First-principles data

Formula, Symmetry, Case, Theory, Remark, Result, experiment
ZrAuHg4, P6/mmm, -, DFT (LDA), doubtful: it includes the strain energy of another functional's geometry, heat of formation -0.10 eV per atom, -
BaHfP2O8, C2/m, +0.75% uniaxial strain along [001], hybrid DFT (HSE06), -, computed smallest direct gap 6.892 eV, -
LaYSn2, Amm2, -, DFT (r2SCAN), -, resistivity ρ at 300 K 54.9 μΩ·cm, -
Co2FeSn, P4/mmm, -, DFT (r2SCAN), -, total magnetic moment per atom 1.48 Bohr magnetons per atom, "Co2FeSn (Fm-3m): saturation moment per atom = 1.295 μB (film, 5 K, magnetometry)"
YPtAs, P63mc, -, hybrid DFT (HSE06), -, computed bandgap energy 0.00 eV, -
hcp titanium, -, -2.4% biaxial strain in the (10-10) plane, vdW-DF, -, "DOS near EF (about ±0.2 eV) 1.249 states/eV per atom; ⟨vF⟩ 2.563 10⁵ m/s; E_strain 11.96 meV per atom; average in-plane normal stress (+ tensile, − compressive) -4.048 GPa", -
In2B4P3Sb3, P3m1, -, DFT (r2SCAN), -, mean atomic volume 19.4 Å^3/atom, -
Sr2Ga2Al2Te5S3, P1, -, DFT-PBEsol, -, electron effective mass 0.32 m0, -
zinc-blende ZnSe, -, +2.25% shear strain between [110] and [001], DFT-PBEsol, without LO-TO splitting, highest-frequency Γ mode without LO–TO splitting 212 1/cm, "unstrained ZnSe (zincblende, F-43m): highest zone-centre phonon = 207 cm⁻¹ (Raman scattering)"
KTlPb2Br6, R3, -, rev-vdW-DF2, without LO-TO splitting, highest-frequency Γ mode without LO–TO splitting 140 1/cm, -
Ag3Pd, Pm-3m, -, DFT-PBEsol, -, heat of formation -0.05 eV per atom, -
hcp Cu, P63/mmc, -, DFT (r2SCAN), -, resistivity ρ at 300 K 2.2 μΩ·cm, Cu (Fm-3m): resistivity = 1.673 μΩ cm (DC)